Calculated properties

Formula & Symmetry & System & Theory & Remark & Result & observed \\
\hline
orthorhombic AlGa$_{3}$PSb$_{3}$ & Pmm2, no. 25 & - & HSE06 & - & calculated widest band gap in the vicinity of the Fermi level 0.814 eV; calculated HOMO-LUMO gap 0.814 eV & - \\
Tl5F3Br2 & C2/m & S substituting for F (4-fold site), 1 in 9 & PBEsol & - & calculated widest band gap in the vicinity of the Fermi level 1.104 eV; calculated HOMO-LUMO gap 0.000 eV & - \\
EuBrI & Pnma & neutral I vacancy, 24-atom cell & HISS & - & calculated widest band gap in the vicinity of the Fermi level 2.820 eV; calculated HOMO-LUMO gap 0.538 eV; net spin magnetization integrated over the cell 57 μ_B; maximum spin magnetic moment on a single atom 7.000 μ_B & - \\
K2H6SnO6 & R-3 & - & r2SCAN+rVV10 & - & calculated widest band gap in the vicinity of the Fermi level 4.511 eV; calculated HOMO-LUMO gap 4.511 eV & - \\
monoclinic Zr$_{2}$NiS$_{4}$ (zirconium nickel sulfide) & Cm, no. 8 & neutral nickel antisite on the sulfur site (site 2 of 4), simulation box of 35 atoms & PBE0-1/3 & - & calculated widest band gap in the vicinity of the Fermi level 2.101 eV; calculated HOMO-LUMO gap 2.101 eV & - \\
chalcopyrite ZnSiAs2 & I-42d & - & HSE06 & - & calculated widest band gap in the vicinity of the Fermi level 1.784 eV; calculated HOMO-LUMO gap 1.784 eV & band gap = 1.7 eV \\
rock-salt GaN & Fm-3m & Cd substituting for Ga, 1 in 27 & r2SCAN & - & calculated widest band gap in the vicinity of the Fermi level 0.996 eV; calculated HOMO-LUMO gap 0.000 eV & undoped GaN (2H, P63mc): band gap = 3.39 eV (direct) \\
tetragonal ScSi$_{2}$TaO$_{8}$ & I-4, no. 82 & neutral tantalum antisite on the silicon site (site 1 of 2), simulation box of 24 atoms & HSE06 & - & calculated widest band gap in the vicinity of the Fermi level 4.290 eV; calculated HOMO-LUMO gap 0.000 eV; net spin magnetization integrated over the cell 1 μ_B; maximum spin magnetic moment on a single atom 0.265 μ_B & - \\
tetragonal BaIn$_{2}$Te$_{4}$ (barium indium telluride) & I422, no. 97 & neutral tellurium antisite on the indium site, simulation box of 28 atoms & PBEsol & doubtful: the moment doesn't fit the electron count, so bands are partly filled on this k-mesh & calculated widest band gap in the vicinity of the Fermi level 0.391 eV; calculated HOMO-LUMO gap 0.000 eV & - \\
trigonal Bi$_{2}$Sb$_{4}$S$_{2}$Te$_{7}$ & P3m1, no. 156 & - & HSE06+D3(BJ) & - & calculated widest band gap in the vicinity of the Fermi level 0.427 eV; calculated HOMO-LUMO gap 0.427 eV & - \\
orthorhombic red lead & Pbam, no. 55 & bromine-on-lead substitution (site 2 of 2), 1 out of 12 & r2SCAN+rVV10 & - & calculated widest band gap in the vicinity of the Fermi level 0.581 eV; calculated HOMO-LUMO gap 0.108 eV & undoped Pb3O4 (P42/mbc): band gap = 2.1 eV (powder, optical) \\
rhombohedral NaAgF$_{2}$ (sodium silver fluoride) & R-3m, no. 166 & mercury-on-sodium substitution, 1 out of 7 & DSH & doubtful: a missing or small moment may come from starting with too little spin, or none & calculated widest band gap in the vicinity of the Fermi level 3.456 eV; calculated HOMO-LUMO gap 0.000 eV; net spin magnetization integrated over the cell 0.000 μ_B; maximum spin magnetic moment on a single atom 0.000 μ_B & - \\